Calculated properties

DFT (r2SCAN) predicts that BaZrS3 [Pnma] (on the lattice of BaZrSe3) has a G_H of 20.74 GPa, a polycrystalline Young's modulus (Hill) of 50.05 GPa, a Hill-averaged Poisson ratio of 0.206, a longitudinal sound velocity v_l (polycrystalline) of 3.809 km/s and a polycrystalline transverse sound velocity of 2.317 km/s. Experimentally, unstrained BaZrS3 (Pnma) has a Young's modulus of 84.2 GPa (single crystal, nanoindentation). r2SCAN+rVV10 predicts that AlB6As7 [No. 42] (remark: doubtful: it includes the strain energy of another functional's geometry) has a formation energy of 0.3 eV atom⁻¹. PBE+D3(BJ) predicts that BiSb3Te6 [No. 160] (+2.4% axial strain in the [1-100] direction) has a lattice parameter a of 4.374 angstrom, a lattice parameter c of 59.27 angstrom, a mass density of 6.902 g/cc, an average nearest-neighbor distance of 3.053 angstrom, a distance from bismuth to the closest atom in its first coordination shell of 3.063 angstrom and a d_max from Bi to its first coordination shell of 3.241 angstrom. DFT (LDA) predicts that YLaCdO4 [No. 107] (remark: doubtful: it includes the strain energy of another functional's geometry) has a formation energy of -2.5 eV atom⁻¹. hybrid DFT (HSE06) gives ZnScInO4 [No. 160] (+3% uniaxial deformation along [1-100], cell otherwise fixed) a calculated minimum vertical band gap of 3.335 eV. PBE0 predicts that TiHf2O6 [No. 164] (under an applied pressure of 15 GPa) has a calculated minimum vertical band gap of 4.562 eV. LDA (VWN) gives Ta2Nb2CN3 [P4/mmm] (at 8 GPa) a density of electronic states g(E) within roughly 0.2 eV on either side of the Fermi level of 0.462 states/eV per atom. DFT (r2SCAN) gives Tc2ThSi2 [No. 139] (biaxially strained by +1.6% in the (001) plane, cell otherwise fixed) (remark: without LO-TO splitting) a top zone-centre optical mode of 374 1/cm. DFT (r2SCAN) gives Li6Mn2CoO6 [C2/c] a highest spin magnetic moment among all atomic sites of 4.330 μ_B. mBJ gives GaInZn3O6 [No. 160] (+3.6% equibiaxial strain in (0001)) (remark: doubtful: the differences between the cells may be largely numerical noise or rounding) an electron band mass of 0.33 m0. When unstrained GaInZn3O6 (R-3m) is measured, the electron mass is 0.2 m_e (Seebeck coefficient against carrier density). rev-vdW-DF2 predicts that ordered MoSe0.5S1.5 [No. 156] (biaxially strained by +1.6% in the (0001) plane, cell otherwise fixed) has an average nearest-neighbor distance of 2.445 angstrom, a distance from molybdenum to the closest atom in its first coordination shell of 2.420 angstrom and a d_max from Mo to its first coordination shell of 2.538 angstrom. DFT (PBE) predicts that an isolated sheet of WTe2 has a calculated bandgap energy of 1.2 eV. PET-OMat-S (machine-learned potential) predicts that SnHfO4 [No. 65] (+0.5% axial strain in the [001] direction) has a min. optical phonon freq. at Γ (imag. as negative) of 77.65 1/cm. DFT (r2SCAN) gives AlFeLa2O6 [No. 148] a highest spin magnetic moment among all atomic sites of 4.103 μ_B. DFT (PBEsol) gives BiVO4 [Cmmm] (remark: doubtful) a density of electronic states g(E) within roughly 0.2 eV on either side of the Fermi level of 0.098 states/eV per atom. SCAN predicts that Hf2PbBaO6 [No. 25] (+2.4% axial strain in the [001] direction) has an electron band mass of 0.99 m0.